With PBEsol, we obtain for Li10SiP2Se12 (P42mc, #105) an atomic volume of 21.6 Å3/atom.
With rev-vdW-DF2, we obtain for cinnabar (HgS) (P3221) an atomic volume of 24.1 Å3/atom. Experiment gives HgS (P3221) a volume of 23.55 Å³/atom (diffraction).
With LDA, we obtain for SrMgSi4 (P6/mmm, #191) a D(E) averaged from about 0.2 eV below to about 0.2 eV above EF of 0.463 states/eV per atom.
With PBEsol, we obtain for Gd2Au2In (P4/mbm, #127) a bulk modulus K of 86 GPa.
Calculations on Mn2Ag2AsS6 (C2/m, #12) (spin polarisation off) with r²SCAN (remark: doubtful: it includes the strain energy of another functional's geometry) yield an energy relative to the FM-initialized state of 681.9 meV per Mn atom.
With HSE06, we obtain for BaSbH (P1) (+1.5% biaxial strain in the (010) plane) a calculated band-gap energy of 0.93 eV.
Calculations on CuV2Se4 (C2/m, #12) with r²SCAN yield a D(E) averaged from about 0.2 eV below to about 0.2 eV above EF of 0.660 states/eV per atom.
With r²SCAN, we obtain for YWN3 (P21/m, #11) an atomic volume of 15.6 Å3/atom.
With r²SCAN, we obtain for NaScAg2Cl6 (R3, #146) (P = 6 GPa) (remark: doubtful) a CBM effective mass of 2.70 m_e.
Calculations on C32H16B2Co2O8 (P-1) (+2.4% uniaxial strain along [100]) with rVV10 yield an atomic volume of 11.5 Å3/atom. In experiments on unstrained C32H16B2Co2O8 (P-1), the volume is 11.81 Å³/atom (93 K, diffraction).
With MS0, we obtain for YBr3 (P63/m, #176) (with the lattice vectors of CeBr3) a calculated band-gap energy of 3.92 eV.
Calculations on BaGd2Se3 (C2/m, #12) ((100)-plane biaxial strain: +1.6%) with HSE06 yield a total magnetic moment per atom of 0.00 μB/atom.
Calculations on orthorhombic Sr2Ge with r²SCAN yield a mass density of 4.071 g/cm3, an average nearest-neighbour interatomic distance of 3.208 Å, a cell parameter a of 8.158 Å, a lattice constant b of 5.169 Å, a c lattice constant of 9.592 Å and a ⟨d⟩ from the Ge site to its 9 NNs of 3.417 Å. When it is measured, a = 8.13, b = 5.2, c = 9.58 Å (diffraction, on the paper's own axes).
Calculations on C8H26Al2N4 (P-1) with evGW@r2SCAN yield a calculated direct gap Eg,dir of 7.057 eV.
Calculations on spinel ZnGa2O4 ((001)-plane biaxial strain: +0.5%) with PBEsol yield a CBM effective mass of 0.23 m_e.
With r²SCAN, we obtain for BeMg2Te2Se (Cm, #8) a CBM effective mass of 0.25 m_e.
With EAM (force field), we obtain for Ti3Co2Cu2 (I4/mmm, #139) a frequency of the lowest Γ-point optical mode (negative values denote imaginary frequencies) of 101.7 1/cm.
With rigid-ion Morse (force field), we obtain for ZnGeO3 ilmenite (shear strain of +2.25% between the [0001] and [1-100] directions) an E(ε) − E(0) of 0.864 meV atom⁻¹ and a shear stress τ of 1.245 GPa.
With r2SCAN+D3(BJ), we obtain for C4H4O2 (P21) (at 2 GPa) (remark: doubtful: two programs disagree under rVV10) a hole effective mass mh* harmonically averaged over directions of 2.818 m_e.
Calculations on Pb2SnHg2S5 (R3m) with r²SCAN yield a mass density of 7.625 g/cm3, an average nearest-neighbour interatomic distance of 2.851 Å, a cell parameter a of 4.086 Å, a c lattice constant of 49.46 Å and a ⟨d⟩ from the S site to its 6 NNs of 2.880 Å.
With PET-OMat-S (machine-learned potential), we obtain for Ru6AlSi (P4/mmm, #123) an arithmetic mean of the Voigt and Reuss shear moduli of 47.94 GPa, a Hill Young's modulus EH of 134.5 GPa, an elastic stiffness c11 of 280.8 GPa, an elastic stiffness c12 of 186.5 GPa, an elastic stiffness c13 of 221.2 GPa and an elastic stiffness c33 of 262.6 GPa.
Calculations on RuFe3Al4 (P4/mmm) with r²SCAN (remark: doubtful: it relaxed to a cell whose proportions differ from the given one's by over 8%) yield a D(E) averaged from about 0.2 eV below to about 0.2 eV above EF of 0.621 states/eV per atom, a spin polarization ratio near the Fermi energy of -59.18 % and a largest atomic spin magnetic moment of 2.173 Bohr magnetons.
With PBEsol, we obtain for HgSnBi (I4mm, #107) a D(E) averaged from about 0.2 eV below to about 0.2 eV above EF of 0.465 states/eV per atom.
Calculations on TaTi3P4 (C2, #5) (P = 12 GPa) with r²SCAN yield an atomic volume of 14.6 Å3/atom.
With PBEsol, we obtain for Ni2PbGa2 (P63/mmc, #194) (remark: without LO-TO splitting) a maximum zone-center phonon frequency (no LO-TO splitting) of 222 1/cm.
With PBEsol+SOC, we obtain for Np2Rh2Sn (P4/mbm, #127) a D(E) averaged from about 0.2 eV below to about 0.2 eV above EF of 2.297 states/eV per atom, a largest atomic spin magnetic moment of 2.782 Bohr magnetons and a largest orbital moment magnitude on any atom of 2.722 Bohr magnetons.
With r²SCAN, we obtain for Ta3Ti5 (R32, #155) a mass density of 9.219 g/cm3, an average nearest-neighbour interatomic distance of 2.680 Å, a cell parameter a of 7.567 Å, a c lattice constant of 8.524 Å and an average first-shell bond length around the Ti site of 3.002 Å.
Calculations on CdSnO3 (R-3, #148) (P = 10 GPa) with SevenNet-0 (machine-learned potential) yield an atomic volume of 12.7 Å3/atom.
Calculations on TiWO5 (C2/c, #15) with SevenNet-0 (machine-learned potential) yield a frequency of the lowest Γ-point optical mode (negative values denote imaginary frequencies) of -49.11 1/cm.
With MS1, we obtain for MnTaNb (P3m1, #156) an enthalpy of formation of 0.09 eV per atom.
Calculations on MoFeGaC (P-3m1, #164) with r²SCAN yield a D(E) averaged from about 0.2 eV below to about 0.2 eV above EF of 0.556 states/eV per atom, a spin polarization ratio near the Fermi energy of -50.91 %, an arithmetic mean of the Voigt and Reuss shear moduli of 78.44 GPa, a Hill Young's modulus EH of 207.2 GPa, an elastic stiffness c11 of 265.5 GPa and an elastic stiffness c12 of 123.2 GPa.
With WC, we obtain for InS (Pnnm) (-3% uniaxial strain along [100]) a calculated band-gap energy of 1.44 eV. In the lab, unstrained InS (Pnnm) shows a band gap of 1.9 eV (single crystal, 300 K, optical measurements).